WC run on L12-ordered Au3Cu finished: mean atomic volume = 16.0 Å³ per atom [experiment: volume = 15.58 Å³/atom (diffraction)]
DFT (PBEsol) run on RbMgCuTe2 [I-4m2], +3% uniaxial strain along [110] finished: mean atomic volume = 29.2 Å³ per atom
DFT-LDA run on rosiaite-type PbSb2O6, +1.5% uniaxial strain along [1-100] finished: mean atomic volume = 14.7 Å³ per atom [experiment: unstrained PbSb2O6 (P-31m): volume = 14.54 Å³/atom (diffraction)]
r2SCAN meta-GGA run on Ba2InSnP [P2_1/m] finished: mean atomic volume = 34.2 Å³ per atom
r2SCAN meta-GGA run on Y6Au4AlGa [Pmmm] finished: mean atomic volume = 23.1 Å³ per atom
r2SCAN meta-GGA run on B6PN3Sb2 [P3m1] finished: mean atomic volume = 10.6 Å³ per atom
DFT (PBEsol) run on Cs2CoSeSF [Cm], -1% uniaxial strain along [11-20] (remark: doubtful: it relaxed to a cell whose proportions differ from the given one's by over 8%) finished: mean atomic volume = 22.2 Å³ per atom
EAM (force field) run on Pt2NiAgCo8 [P2/m] finished: mean atomic volume = 12.1 Å³ per atom
MACE-MPA-0 (machine-learned potential) run on AlTe [Fm-3m] finished: mean atomic volume = 25.4 Å³ per atom
r2SCAN+D3(BJ)-ATM run on Ag3GaTe4 [I-42m] finished: mean atomic volume = 30.3 Å³ per atom
r2SCAN meta-GGA run on Pd2CuAl4 [R-3m] finished: mean atomic volume = 15.1 Å³ per atom
DFT (PBEsol) run on Zn2SbTi3O8 [R-3m], +1% biaxial strain in the (10-10) plane finished: mean atomic volume = 11.5 Å³ per atom
OFR2 run on ScNbInC [P-3m1] finished: mean atomic volume = 16.8 Å³ per atom
DFT (PBEsol) run on Ni4AgSn2Sb [I4/mmm] finished: mean atomic volume = 16.8 Å³ per atom
r2SCAN meta-GGA run on PdPtNi2Si4 [P1], P1 order with 33% unlike pairs finished: mean atomic volume = 13.5 Å³ per atom
r2SCAN meta-GGA run on Rh7Zn [Fm-3m] finished: mean atomic volume = 13.7 Å³ per atom
PET-OMat-S (machine-learned potential) run on Na2FeSnS4 [Fmm2] finished: mean atomic volume = 25.3 Å³ per atom
rVV10 run on C18H4Cl4N4S4 [P-1], at 0.5 GPa (remark: doubtful: the cell isn't fully relaxed) finished: mean atomic volume = 13.0 Å³ per atom [experiment: C18H4Cl4N4S4 (P-1) at ambient pressure: volume = 13.47 Å³/atom (93 K, diffraction)]
DFT (PBEsol) run on Mn3SnGe2 [P6/mmm] finished: mean atomic volume = 15.4 Å³ per atom
DFT (PBEsol) run on TiTa7 [P4/mmm] finished: mean atomic volume = 17.5 Å³ per atom
r2SCAN meta-GGA run on V3SnC [Cmcm] finished: mean atomic volume = 13.6 Å³ per atom
DFT (PBEsol) run on V2Pt3Zn [P4/mmm], +0.8% biaxial strain in the (110) plane finished: mean atomic volume = 13.9 Å³ per atom
r2SCAN meta-GGA run on Cd2HgZnS4 [Cm] finished: mean atomic volume = 24.0 Å³ per atom
DFT (PBEsol) run on Ag2Fe2TiSe6 [P-31m] finished: mean atomic volume = 19.1 Å³ per atom